With DFT (PBEsol), we obtain for Li16 O1 P8 Ta2 [R-3, no. 148] a volume of 15.7 Å3/atom.
Calculations on Al2 Ga1 N3 [P3m1, no. 156] with MACE-MPA-0 (machine-learned potential) yield a volume of 11.0 Å3/atom.
With r2SCAN meta-GGA, we obtain for hexagonal CdSe a volume of 29.0 Å3/atom. In experiments on it, the volume is 28.05 Å³/atom (diffraction).
Calculations on Cd1 Cl2 [R-3m, no. 166] (ε_biax = +1% in the (0001) plane) with r2SCAN+D3(BJ)-ATM yield a volume of 25.3 Å3/atom. In the lab, unstrained Cd1 Cl2 (R-3m) shows a volume of 24.94 Å³/atom (diffraction).
Calculations on NiAs-type PtSb [P63/mmc] (+1% biaxial strain in the (11-20) plane) with DFT (PBE) yield a volume of 21.6 Å3/atom. In the lab, unstrained PtSb (P63/mmc) shows a volume of 20.20 Å³/atom (diffraction).
With MACE-MPA-0 (machine-learned potential), we obtain for Cu1 In1 O6 Ta2 [R32, no. 155] a volume of 12.6 Å3/atom.
Calculations on Cd1 S1 [P6_3mc, no. 186] with r2SCAN meta-GGA yield a volume of 25.5 Å3/atom. In experiments on Cd1 S1 (F-43m), the volume is 24.81 Å³/atom (diffraction).
Calculations on Ge1 Ni2 Si1 [P2_1/m, no. 11] (under uniaxial strain of +1% in the [010] direction) with DFT (PBE) yield a volume of 13.0 Å3/atom.
Calculations on Mo3 Re1 [P4/mmm, no. 123] with DFT (PBEsol) yield a volume of 15.2 Å3/atom.
Calculations on La1 Ni4 Si4 Y3 [P4mm, no. 99] with DFT (PBE) yield a volume of 18.4 Å3/atom.
Calculations on Ge1 Se2 Sn1 [R-3m, no. 166] with DFT (PBE) yield a volume of 25.2 Å3/atom.
Calculations on In3 P2 Sb1 [P3m1, no. 156] with PET-OMAD-S (machine-learned potential) yield a volume of 28.2 Å3/atom.
With DFT (PBE), we obtain for O6 Ti1 Zr2 [P-3m1, no. 164] (pressure: 6 GPa) a volume of 10.4 Å3/atom.
Calculations on MoCoAl10 [R-3] with DFT (PBEsol) yield a volume of 14.8 Å3/atom.
Calculations on Al2 In1 O6 Sc1 [R3, no. 146] (ε_biax = -3% in the (0001) plane) with DFT (PBEsol) yield a volume of 9.6 Å3/atom.
With PET-OMat-S (machine-learned potential), we obtain for Al2 Ta1 Ti1 [I4/mmm, no. 139] a volume of 16.4 Å3/atom.
Calculations on SiGe [P3m1] with SCAN yield a volume of 21.3 Å3/atom.
With PET-OMAD-S (machine-learned potential), we obtain for Ge7 Si1 [P3m1, no. 156] (under uniaxial strain of -2.25% in the [11-20] direction) a volume of 22.1 Å3/atom.
Calculations on ZrAg5 [F-43m] with DFT (PBE) yield a volume of 18.9 Å3/atom.
Calculations on AgCuAl [Imm2] (+2% uniaxial strain along [001]) with MACE-MPA-0 (machine-learned potential) yield a volume of 14.7 Å3/atom.
Calculations on Cs2AgGaCl6 [P4/mmm] with PET-OMat-S (machine-learned potential) yield a volume of 29.3 Å3/atom.
Calculations on Hf2 O6 Ti1 [Immm, no. 71] (pressure: 2 GPa) with DFT (PBE) yield a volume of 10.2 Å3/atom.
With DFT (PBEsol), we obtain for hexagonal InGaO3 (pressure: 6 GPa) a volume of 11.2 Å3/atom. Experiment gives InGaO3 (P63/mmc) at ambient pressure a volume of 11.42 Å³/atom (diffraction).
Calculations on S [P3_221, no. 154] (ε_biax = +0.75% in the (0001) plane) with rev-vdW-DF2 yield a volume of 23.8 Å3/atom. Measurements on unstrained S (Fddd) find a volume of 25.76 Å³/atom (298 K, diffraction).
With SevenNet-0 (machine-learned potential), we obtain for CuPt-type InGaP2 a volume of 23.6 Å3/atom.
With MACE-MPA-0 (machine-learned potential), we obtain for Ge2 O6 Sn1 [C2, no. 5] a volume of 15.7 Å3/atom.
With optB88-vdW, we obtain for Hf3 O8 Zr1 [Cmmm, no. 65] (pressure: 5 GPa) a volume of 10.6 Å3/atom.
Calculations on Si with DFT (PBE) yield a volume of 20.4 Å3/atom. When it is measured, the volume is 20.02 Å³/atom (300 K, diffraction).
Calculations on In2 N4 Sc1 Y1 [Pmmm, no. 47] (under uniaxial strain of +1% in the [001] direction) with DFT (PBEsol) yield a volume of 12.8 Å3/atom.
Calculations on Bi1 O6 Pb2 Ta1 [Amm2, no. 38] (ε_biax = -1% in the (001) plane) with MACE-MPA-0 (machine-learned potential) yield a volume of 17.6 Å3/atom.
Calculations on Ge1 O6 Si2 [C2, no. 5] with DFT (PBE) yield a volume of 13.2 Å3/atom.
With DFT-LDA, we obtain for B2 Ga1 In1 N4 [Amm2, no. 38] a volume of 9.1 Å3/atom.